According to r2SCAN, LiPt2Al (I4/mmm, No. 139) has a pressure derivative of the highest zone-centre vibrational frequency of 3.73 cm⁻¹ per GPa, a Gruneisen parameter of the highest-frequency Gamma-point phonon of 1.38, a pressure slope dν/dP of the highest-wavenumber Raman band of 1.93 cm⁻¹ per GPa, a minimum Grüneisen parameter of zone-center modes above 50 cm⁻¹ of 1.38, a bulk modulus B under hydrostatic conditions of 169 GPa and a frequency of the highest optical mode at q = 0 neglecting LO–TO splitting of 458 cm-1.

In experiments on ZrO2 (monoclinic, P21/c), the highest zone-centre phonon is 753 cm⁻¹ (powder, Raman spectroscopy). According to r2SCAN, rutile-type ZrO2 (P42/mnm) has a pressure derivative of the highest zone-centre vibrational frequency of 5.47 cm⁻¹ per GPa, a Gruneisen parameter of the highest-frequency Gamma-point phonon of 1.47, a pressure slope dν/dP of the highest-wavenumber Raman band of 5.47 cm⁻¹ per GPa, a minimum Grüneisen parameter of zone-center modes above 50 cm⁻¹ of -8.60, a bulk modulus B under hydrostatic conditions of 209 GPa and a frequency of the highest optical mode at q = 0 neglecting LO–TO splitting of 778 cm-1.

According to r2SCAN, delafossite CuRhO2 (R-3m) has a pressure derivative of the highest zone-centre vibrational frequency of 4.69 cm⁻¹ per GPa, a Gruneisen parameter of the highest-frequency Gamma-point phonon of 1.17, a pressure slope dν/dP of the highest-wavenumber Raman band of 4.90 cm⁻¹ per GPa, a minimum Grüneisen parameter of zone-center modes above 50 cm⁻¹ of -0.22, a bulk modulus B under hydrostatic conditions of 173 GPa and a frequency of the highest optical mode at q = 0 neglecting LO–TO splitting of 695 cm-1.

Measurements on MgF2 (P42/mnm) find a highest zone-centre phonon of 515 cm⁻¹ (polarized Raman scattering at room temperature). According to r2SCAN, magnesium fluoride (Pa-3, No. 205) has a pressure derivative of the highest zone-centre vibrational frequency of 5.27 cm⁻¹ per GPa, a Gruneisen parameter of the highest-frequency Gamma-point phonon of 1.31, a pressure slope dν/dP of the highest-wavenumber Raman band of 4.89 cm⁻¹ per GPa, a minimum Grüneisen parameter of zone-center modes above 50 cm⁻¹ of -0.91, a bulk modulus B under hydrostatic conditions of 116 GPa and a frequency of the highest optical mode at q = 0 neglecting LO–TO splitting of 466 cm-1.

At the r2SCAN level, LaBiNb2O8 (C2) shows a pressure derivative of the highest zone-centre vibrational frequency of 1.17 cm⁻¹ per GPa, a Gruneisen parameter of the highest-frequency Gamma-point phonon of 0.19, a pressure slope dν/dP of the highest-wavenumber Raman band of 1.17 cm⁻¹ per GPa, a minimum Grüneisen parameter of zone-center modes above 50 cm⁻¹ of -0.13, a bulk modulus B under hydrostatic conditions of 126 GPa and a frequency of the highest optical mode at q = 0 neglecting LO–TO splitting of 776 cm-1.

According to r2SCAN, YNiAl2 (Cmcm, No. 63) has a pressure derivative of the highest zone-centre vibrational frequency of 4.56 cm⁻¹ per GPa, a Gruneisen parameter of the highest-frequency Gamma-point phonon of 1.18, a pressure slope dν/dP of the highest-wavenumber Raman band of 4.56 cm⁻¹ per GPa, a minimum Grüneisen parameter of zone-center modes above 50 cm⁻¹ of 0.64, a bulk modulus B under hydrostatic conditions of 95 GPa and a frequency of the highest optical mode at q = 0 neglecting LO–TO splitting of 367 cm-1.

At the r2SCAN level, La2ThO4Se (P4/mmm, No. 123) shows a pressure derivative of the highest zone-centre vibrational frequency of 3.88 cm⁻¹ per GPa, a Gruneisen parameter of the highest-frequency Gamma-point phonon of 0.66, a pressure slope dν/dP of the highest-wavenumber Raman band of 3.88 cm⁻¹ per GPa, a minimum Grüneisen parameter of zone-center modes above 50 cm⁻¹ of 0.66, a bulk modulus B under hydrostatic conditions of 98 GPa and a frequency of the highest optical mode at q = 0 neglecting LO–TO splitting of 573 cm-1.

According to r2SCAN, ZrPtSi (F-43m) has a pressure derivative of the highest zone-centre vibrational frequency of 3.10 cm⁻¹ per GPa, a Gruneisen parameter of the highest-frequency Gamma-point phonon of 1.95, a pressure slope dν/dP of the highest-wavenumber Raman band of 3.10 cm⁻¹ per GPa, a minimum Grüneisen parameter of zone-center modes above 50 cm⁻¹ of 1.95, a bulk modulus B under hydrostatic conditions of 166 GPa and a frequency of the highest optical mode at q = 0 neglecting LO–TO splitting of 264 cm-1.

According to r2SCAN, Zr2Ru3Sb2 (R3m, No. 160) has a pressure derivative of the highest zone-centre vibrational frequency of 1.76 cm⁻¹ per GPa, a Gruneisen parameter of the highest-frequency Gamma-point phonon of 1.43, a pressure slope dν/dP of the highest-wavenumber Raman band of 1.76 cm⁻¹ per GPa, a minimum Grüneisen parameter of zone-center modes above 50 cm⁻¹ of 1.31, a bulk modulus B under hydrostatic conditions of 180 GPa and a frequency of the highest optical mode at q = 0 neglecting LO–TO splitting of 222 cm-1.

According to r2SCAN, AcNbO4 (I41/a, No. 88) has a pressure derivative of the highest zone-centre vibrational frequency of 2.63 cm⁻¹ per GPa, a Gruneisen parameter of the highest-frequency Gamma-point phonon of 0.35, a pressure slope dν/dP of the highest-wavenumber Raman band of 2.63 cm⁻¹ per GPa, a minimum Grüneisen parameter of zone-center modes above 50 cm⁻¹ of -2.37, a bulk modulus B under hydrostatic conditions of 109 GPa and a frequency of the highest optical mode at q = 0 neglecting LO–TO splitting of 814 cm-1.

According to r2SCAN, skutterudite rhodium triphosphide has a pressure derivative of the highest zone-centre vibrational frequency of 3.66 cm⁻¹ per GPa, a Gruneisen parameter of the highest-frequency Gamma-point phonon of 1.24, a pressure slope dν/dP of the highest-wavenumber Raman band of 4.40 cm⁻¹ per GPa, a minimum Grüneisen parameter of zone-center modes above 50 cm⁻¹ of -0.06, a bulk modulus B under hydrostatic conditions of 162 GPa and a frequency of the highest optical mode at q = 0 neglecting LO–TO splitting of 478 cm-1.

According to r2SCAN, MgTeO4 (Cmmm, No. 65) has a pressure derivative of the highest zone-centre vibrational frequency of 5.45 cm⁻¹ per GPa, a Gruneisen parameter of the highest-frequency Gamma-point phonon of 0.91, a pressure slope dν/dP of the highest-wavenumber Raman band of 5.45 cm⁻¹ per GPa, a minimum Grüneisen parameter of zone-center modes above 50 cm⁻¹ of -2.31, a bulk modulus B under hydrostatic conditions of 132 GPa and a frequency of the highest optical mode at q = 0 neglecting LO–TO splitting of 789 cm-1.

According to r2SCAN, CrP2 (Cmc21) has a pressure derivative of the highest zone-centre vibrational frequency of 3.71 cm⁻¹ per GPa, a Gruneisen parameter of the highest-frequency Gamma-point phonon of 1.16, a pressure slope dν/dP of the highest-wavenumber Raman band of 3.71 cm⁻¹ per GPa, a minimum Grüneisen parameter of zone-center modes above 50 cm⁻¹ of 0.95 and a bulk modulus B under hydrostatic conditions of 170 GPa.

According to r2SCAN, ordered Ga0.2Al0.8N (P3m1, No. 156) has a pressure derivative of the highest zone-centre vibrational frequency of 4.34 cm⁻¹ per GPa, a Gruneisen parameter of the highest-frequency Gamma-point phonon of 1.05, a pressure slope dν/dP of the highest-wavenumber Raman band of 4.34 cm⁻¹ per GPa, a minimum Grüneisen parameter of zone-center modes above 50 cm⁻¹ of -0.14, a bulk modulus B under hydrostatic conditions of 208 GPa and a frequency of the highest optical mode at q = 0 neglecting LO–TO splitting of 860 cm-1.

According to r2SCAN, NbW3 (Fm-3m, No. 225) has a pressure derivative of the highest zone-centre vibrational frequency of 1.30 cm⁻¹ per GPa, a Gruneisen parameter of the highest-frequency Gamma-point phonon of 1.47, a pressure slope dν/dP of the highest-wavenumber Raman band of 1.03 cm⁻¹ per GPa, a minimum Grüneisen parameter of zone-center modes above 50 cm⁻¹ of 1.47, a bulk modulus B under hydrostatic conditions of 281 GPa and a frequency of the highest optical mode at q = 0 neglecting LO–TO splitting of 250 cm-1.

At the r2SCAN level, La3Te4 (I-43d, No. 220) shows a pressure derivative of the highest zone-centre vibrational frequency of 3.76 cm⁻¹ per GPa, a Gruneisen parameter of the highest-frequency Gamma-point phonon of 1.59, a pressure slope dν/dP of the highest-wavenumber Raman band of 3.76 cm⁻¹ per GPa, a minimum Grüneisen parameter of zone-center modes above 50 cm⁻¹ of 0.72, a bulk modulus B under hydrostatic conditions of 53 GPa and a frequency of the highest optical mode at q = 0 neglecting LO–TO splitting of 124 cm-1.

At the r2SCAN level, SrMg5Sn3 (P4/mmm, No. 123) shows a pressure derivative of the highest zone-centre vibrational frequency of 8.40 cm⁻¹ per GPa, a Gruneisen parameter of the highest-frequency Gamma-point phonon of 1.31, a pressure slope dν/dP of the highest-wavenumber Raman band of 7.86 cm⁻¹ per GPa, a minimum Grüneisen parameter of zone-center modes above 50 cm⁻¹ of 1.11, a bulk modulus B under hydrostatic conditions of 42 GPa and a frequency of the highest optical mode at q = 0 neglecting LO–TO splitting of 271 cm-1.

At the r2SCAN level, BaVO3F (Pnma, No. 62) shows a pressure derivative of the highest zone-centre vibrational frequency of 0.32 cm⁻¹ per GPa, a Gruneisen parameter of the highest-frequency Gamma-point phonon of 0.02, a pressure slope dν/dP of the highest-wavenumber Raman band of 0.32 cm⁻¹ per GPa, a minimum Grüneisen parameter of zone-center modes above 50 cm⁻¹ of -0.23 and a bulk modulus B under hydrostatic conditions of 70 GPa.

According to r2SCAN, RbBOF2 (Cmc21) has a pressure derivative of the highest zone-centre vibrational frequency of 2.94 cm⁻¹ per GPa, a Gruneisen parameter of the highest-frequency Gamma-point phonon of 0.08, a pressure slope dν/dP of the highest-wavenumber Raman band of 2.94 cm⁻¹ per GPa, a minimum Grüneisen parameter of zone-center modes above 50 cm⁻¹ of 0.07, a bulk modulus B under hydrostatic conditions of 31 GPa and a frequency of the highest optical mode at q = 0 neglecting LO–TO splitting of 1182 cm-1.

At the r2SCAN level, lanthanum gallate (P4/mbm, No. 127) shows a pressure derivative of the highest zone-centre vibrational frequency of 6.69 cm⁻¹ per GPa, a Gruneisen parameter of the highest-frequency Gamma-point phonon of 1.84, a pressure shift rate dν/dP of the highest-wavenumber Raman band of 2.20 cm⁻¹ per GPa, a minimum Grüneisen parameter of zone-center modes above 50 cm⁻¹ of -0.23, a bulk modulus B under hydrostatic conditions of 193 GPa and a frequency of the highest optical mode at q = 0 neglecting LO–TO splitting of 703 cm-1.

At the r2SCAN level, LiMgF3 (R3c) shows a pressure derivative of the highest zone-centre vibrational frequency of 9.91 cm⁻¹ per GPa, a Gruneisen parameter of the highest-frequency Gamma-point phonon of 1.70, a pressure shift rate dν/dP of the highest-wavenumber Raman band of 9.91 cm⁻¹ per GPa, a minimum Grüneisen parameter of zone-center modes above 50 cm⁻¹ of 0.42, a bulk modulus B under hydrostatic conditions of 83 GPa and a frequency of the highest optical mode at q = 0 neglecting LO–TO splitting of 483 cm-1.

At the r2SCAN level, Ba2CePtO6 (Fm-3m, No. 225) shows a pressure derivative of the highest zone-centre vibrational frequency of 7.90 cm⁻¹ per GPa, a Gruneisen parameter of the highest-frequency Gamma-point phonon of 1.68, a pressure slope dν/dP of the highest-wavenumber Raman band of 7.90 cm⁻¹ per GPa, a minimum Grüneisen parameter of zone-center modes above 50 cm⁻¹ of -7.43, a bulk modulus B under hydrostatic conditions of 153 GPa and a frequency of the highest optical mode at q = 0 neglecting LO–TO splitting of 722 cm-1.

At the r2SCAN level, O3-NaRhO2 (R-3m) shows a pressure derivative of the highest zone-centre vibrational frequency of 3.62 cm⁻¹ per GPa, a Gruneisen parameter of the highest-frequency Gamma-point phonon of 0.91, a pressure slope dν/dP of the highest-wavenumber Raman band of 3.62 cm⁻¹ per GPa, a minimum Grüneisen parameter of zone-center modes above 50 cm⁻¹ of 0.74, a bulk modulus B under hydrostatic conditions of 129 GPa and a frequency of the highest optical mode at q = 0 neglecting LO–TO splitting of 513 cm-1.

At the r2SCAN level, Li2LaAg (Cmcm, No. 63) shows a pressure derivative of the highest zone-centre vibrational frequency of 18.95 cm⁻¹ per GPa, a Gruneisen parameter of the highest-frequency Gamma-point phonon of 1.54, a pressure slope dν/dP of the highest-wavenumber Raman band of 10.16 cm⁻¹ per GPa, a minimum Grüneisen parameter of zone-center modes above 50 cm⁻¹ of -0.40 and a bulk modulus B under hydrostatic conditions of 27 GPa.

At the r2SCAN level, LuZnAsO (R-3m, No. 166) shows a pressure derivative of the highest zone-centre vibrational frequency of 2.93 cm⁻¹ per GPa, a Gruneisen parameter of the highest-frequency Gamma-point phonon of 0.62, a pressure slope dν/dP of the highest-wavenumber Raman band of 2.93 cm⁻¹ per GPa, a minimum Grüneisen parameter of zone-center modes above 50 cm⁻¹ of 0.42, a bulk modulus B under hydrostatic conditions of 103 GPa and a frequency of the highest optical mode at q = 0 neglecting LO–TO splitting of 489 cm-1.

According to r2SCAN, GeSi2O6 (C2, No. 5) has a pressure derivative of the highest zone-centre vibrational frequency of -3.63 cm⁻¹ per GPa, a Gruneisen parameter of the highest-frequency Gamma-point phonon of -0.13, a pressure slope dν/dP of the highest-wavenumber Raman band of -3.63 cm⁻¹ per GPa, a minimum Grüneisen parameter of zone-center modes above 50 cm⁻¹ of -0.20, a bulk modulus B under hydrostatic conditions of 41 GPa and a frequency of the highest optical mode at q = 0 neglecting LO–TO splitting of 1120 cm-1.

According to r2SCAN, KZn(SO4)Cl (P4/n, No. 85) has a pressure derivative of the highest zone-centre vibrational frequency of 3.05 cm⁻¹ per GPa, a Gruneisen parameter of the highest-frequency Gamma-point phonon of 0.07, a pressure slope dν/dP of the highest-wavenumber Raman band of 7.05 cm⁻¹ per GPa, a minimum Grüneisen parameter of zone-center modes above 50 cm⁻¹ of -0.39, a bulk modulus B under hydrostatic conditions of 26 GPa and a frequency of the highest optical mode at q = 0 neglecting LO–TO splitting of 1177 cm-1.

Experiment gives ZnCO3 (R-3c) a highest zone-centre phonon of 1408 cm⁻¹ (powder, Raman). At the r2SCAN level, smithsonite (ZnCO3) (R-3c) shows a pressure derivative of the highest zone-centre vibrational frequency of 4.74 cm⁻¹ per GPa, a Gruneisen parameter of the highest-frequency Gamma-point phonon of 0.44, a pressure shift rate dν/dP of the highest-wavenumber Raman band of 4.74 cm⁻¹ per GPa, a minimum Grüneisen parameter of zone-center modes above 50 cm⁻¹ of -0.04, a bulk modulus B under hydrostatic conditions of 131 GPa and a frequency of the highest optical mode at q = 0 neglecting LO–TO splitting of 1417 cm-1.

At the r2SCAN level, CsKHfCl6 (F-43m) shows a pressure derivative of the highest zone-centre vibrational frequency of 8.33 cm⁻¹ per GPa, a Gruneisen parameter of the highest-frequency Gamma-point phonon of 0.33, a pressure slope dν/dP of the highest-wavenumber Raman band of 8.33 cm⁻¹ per GPa, a minimum Grüneisen parameter of zone-center modes above 50 cm⁻¹ of 0.28 and a bulk modulus B under hydrostatic conditions of 13 GPa.

According to r2SCAN, CsTa(BO3)2 (R-3m) has a pressure derivative of the highest zone-centre vibrational frequency of 6.93 cm⁻¹ per GPa, a Gruneisen parameter of the highest-frequency Gamma-point phonon of 0.21, a pressure slope dν/dP of the highest-wavenumber Raman band of 6.93 cm⁻¹ per GPa, a minimum Grüneisen parameter of zone-center modes above 50 cm⁻¹ of -0.14, a bulk modulus B under hydrostatic conditions of 37 GPa and a frequency of the highest optical mode at q = 0 neglecting LO–TO splitting of 1232 cm-1.

According to r2SCAN, Ca2IrH6 (Fm-3m, No. 225) has a pressure derivative of the highest zone-centre vibrational frequency of 3.60 cm⁻¹ per GPa, a Gruneisen parameter of the highest-frequency Gamma-point phonon of 0.12, a pressure slope dν/dP of the highest-wavenumber Raman band of 3.60 cm⁻¹ per GPa, a minimum Grüneisen parameter of zone-center modes above 50 cm⁻¹ of 0.01, a bulk modulus B under hydrostatic conditions of 59 GPa and a frequency of the highest optical mode at q = 0 neglecting LO–TO splitting of 1834 cm-1.